DFT results

PBE0 run on rocksalt rubidium chloride (Fm3̄m) finished: computed band gap = 6.86 eV; vs observed: band gap 8.2 eV (rocksalt, 80 K, direct, Γ15(3/2)-Γ1 interband threshold, optical absorption)
MACE-MPA-0 (machine-learned potential) run on BaCaHf2O6 (Fm-3m) finished: longitudinal speed of sound in a polycrystal = 6.343 km/s, transverse speed of sound in a polycrystal = 3.619 km/s, elastic Debye temperature = 492.8 K
DFT (PBEsol) run on tetragonal ScInAl₂N₄ (P4/mmm) (remark: doubtful) finished: hole mass (harmonic mean over directions) = 0.498 m_e
revTPSS run on rhombohedral GeSi₇ (R3m), +1.6% (0001) biaxial strain finished: electron effective mass = 0.27 electron masses
DFT (PBE) run on Cs (P63/mmc) finished: volume = 117.9 Å³ per atom; vs observed: Cs (Im-3m): volume 111.66 Å³/atom (78 K, diffraction)
PBE+D3(BJ) run on V2Sn2S7Se (P3m1) finished: formation energy = -0.65 eV per atom
rigid-ion Morse (force field) run on rhombohedral Zn₂SnSiO₆ (R3) finished: bulk modulus = 218 GPa
PET-OMAD-S (machine-learned potential) run on MoTe2, sheet finished: mean in-plane Young's modulus of the sheet = 88.79 N/m
DFT (PBEsol) run on cubic manganous ferrite (MnFe₂O₄) (Fd3̄m) finished: magnetic moment = 1.00 μB per atom; vs observed: saturation moment per atom 0.714 μB (extrapolated to 0 K)
r2SCAN meta-GGA run on orthorhombic BiNbTe₄ (Imma), +0.5% (010) biaxial strain finished: energy relative to the unstrained cell = 0.211 meV/atom, mean in-plane stress, positive in tension = 0.219 GPa
GW (G₀W₀@PBE) run on AlB2N3 (Cmc21), +3.6% shear strain between [010] and [001] finished: computed band gap = 5.63 eV
PET-OMat-S (machine-learned potential) run on CeCo3Ag2 (P6/mmm) finished: elastic constant C44 = 37.62 GPa
rev-vdW-DF2 run on monoclinic Ge₂SSe (P2₁/m), +2.4% (001) biaxial strain finished: volume = 23.1 Å³ per atom
PBE+U run on Mn2NiMoO6 (R3) finished: formation energy = -1.86 eV per atom
rSCAN run on orthorhombic TaVO₄ (Cmmm) (remark: not the ground state; doubtful) finished: density of states within about 0.4 eV of the Fermi level = 0.562 states/eV per atom
MACE-MPA-0+D3(BJ) (machine-learned potential) run on InGaAlSb3 (P3m1), +2.25% shear strain between [1-100] and [0001] finished: energy relative to the unstrained cell = 0.914 meV/atom, shear stress = 0.427 GPa
vdW-DF-cx run on trigonal SnZn₅S₆ (P3m1) finished: computed smallest direct gap = 0.753 eV
DFT (PBE) run on trigonal HfZr (P3̄m1) finished: volume = 23.1 Å³ per atom
PET-OMAD-S (machine-learned potential) run on tetragonal SnSi₄Ge₅ (I4̄m2), +1% axial strain in the [001] direction finished: volume = 22.6 Å³ per atom
MACE-MPA-0 (machine-learned potential) run on hexagonal Gd2O3 (P-3m1) finished: volume = 14.4 Å³ per atom; vs observed: Gd2O3 (Ia-3): volume 15.70 Å³/atom (diffraction)
PET-OMAD-S (machine-learned potential) run on tetragonal bismuth orthoniobate (BiNbO₄) (P4̄m2) finished: lowest optical phonon at the zone centre (negative if imaginary) = -172.9 cm⁻¹
DFT-LDA run on hexagonal Sn₂SSe₃ (P6̄m2) (remark: doubtful: it includes the strain energy of another functional's geometry) finished: formation energy = -0.17 eV per atom
DFT (PBE) run on NaInO2 (R-3m), +2.4% biaxial strain in the (0001) plane finished: static dielectric constant = 12.4
DFT (PBEsol) run on cubic RbCaHfNbO₆ (F4̄3m) finished: formation energy = -2.95 eV per atom
MACE-MPA-0 (machine-learned potential) run on cubic zirconium(II) oxide finished: formation energy = -2.36 eV per atom
PBE+D3(BJ) run on LiInTe2 (P3m1) (remark: doubtful: the gap is so narrow that the bands may be crossed or inverted) finished: computed smallest direct gap = 0.092 eV; vs observed: LiInTe2 (chalcopyrite, I-42d): band gap 1.46 eV
DFT (PBEsol) run on trigonal CsRbI₂ (P3̄m1), fixed CsRbBr₂ cell finished: mean distance to the nearest neighbour = 3.478 Å, mean distance from the I site to its 6 nearest neighbours = 3.516 Å
PET-MAD-S 1.6 (machine-learned potential) run on TaNbP2 (P3m1) finished: lowest optical phonon at the zone centre (negative if imaginary) = -61.76 cm⁻¹
HSE06@PBE run on hexagonal CsBa₂AsCl₂ (P6̄m2), +0.75% axial strain in the [112̄0] direction finished: computed smallest direct gap = 1.656 eV
PET-OMat-S+D3(BJ) (machine-learned potential) run on In3GaSe4 (Cm), +3.6% uniaxial strain along [010] finished: energy relative to the unstrained cell = 6.017 meV/atom, uniaxial stress, positive in tension = 1.862 GPa
r2SCAN+SOC run on cubic Li₂HgBi (F4̄3m) finished: density of states within about 0.2 eV of the Fermi level = 0.654 states/eV per atom, mean Fermi velocity = 4.250 10⁵ m/s
DFT (PBEsol) run on half-Heusler TiPtSn, -1.5% (001) biaxial strain finished: lowest optical phonon at the zone centre (negative if imaginary) = 187.0 cm⁻¹, mean electronic relative permittivity = 19.82, long-wavelength refractive index (mean over directions) = 4.452